{"formula": "alpha-HGaO2", "sg": "Pnma", "case": "(010) surface, 6.0 Å film", "xc": "DFT-PBE", "electron affinity [eV]": 4.37}
{"formula": "(110) chalcopyrite CuAlSe2 surface", "sg": "#122", "case": "film thickness 3.9 Å", "xc": "DFT-PBEsol", "γ_surf [J/m2]": 0.39}
{"formula": "Hf2CH", "sg": "#166", "case": "N atom occupying a C lattice site, 1 of 7 replaced", "xc": "DFT-PBEsol", "a-axis length [Å]": 3.253, "c-axis length [Å]": 15.49, "average distance from the dopant site to its 6 nearest neighbors [Å]": 2.220, "relative variation of the volume per atom [%]": -0.794}
{"formula": "ordered InSb0.25As0.75", "sg": "#215", "xc": "DFT (LDA)", "remark": "doubtful: it includes the strain energy of another functional's geometry", "enthalpy of mixing ΔH_mix from the F-43m end members InSb and InAs [meV/atom]": 17.32}
{"formula": "GaN", "observed": "volume = 11.52 Å³/atom (diffraction)", "xc": "DFT-PBE", "volume [Å^3/atom]": 11.8}
{"formula": "Si2N2O", "case": "thin film exposing the (110) face, thickness ~9 Å, P replacing the outermost N atoms", "xc": "HSE06@PBE", "calculated energy band gap [eV]": 2.92}
{"formula": "(10-10) WZ AlAs surface", "case": "film thickness 6.9 Å", "xc": "DFT-PBEsol", "nearest-neighbor distance averaged over all atoms [Å]": 2.411, "film thickness measured between the outermost atomic centers [Å]": 5.148, "separation of the closest pair of atoms [Å]": 2.371}
{"formula": "(010) CuZnS2 surface", "sg": "#26", "case": "film thickness 19.5 Å", "xc": "PW91", "remark": "doubtful: it includes the strain energy of another functional's geometry", "γ_surf [J/m2]": 0.41}
{"formula": "Hf3ZrSi4Se2S2", "sg": "#107", "xc": "PET-OMAD-S (machine-learned potential)", "Voigt–Reuss–Hill shear modulus [GPa]": 78.95, "E_VRH [GPa]": 195.7, "Γ-point frequency of the computational cell's topmost phonon branch [1/cm]": 384.1, "enthalpy of mixing ΔH_mix from the P4mm end members Zr2Si2SeS and Hf2Si2SeS [meV/atom]": 0.458, "isotropic Poisson ratio (VRH)": 0.240, "aggregate compressional wave velocity VP [km/s]": 5.431}
{"formula": "PdNiSi4", "sg": "#166", "case": "neutral Ni monovacancy, calculated in a cell of 24 atoms", "xc": "DFT-PBEsol", "average outward relaxation of the first-neighbor shell around the defect [Å]": -0.055, "maximum host-atom displacement [Å]": 0.342}
{"formula": "RbInBr4", "sg": "#14", "xc": "DFT-PBEsol", "volume [Å^3/atom]": 34.2}
{"formula": "Sn2Ge2SeTe3", "sg": "#6", "case": "two-dimensional crystal, 2-layer slab", "xc": "HSE06@PBE", "remark": "doubtful: the step to a band edge, which was taken from another method's bands, may not hold here", "electron affinity [eV]": 3.48}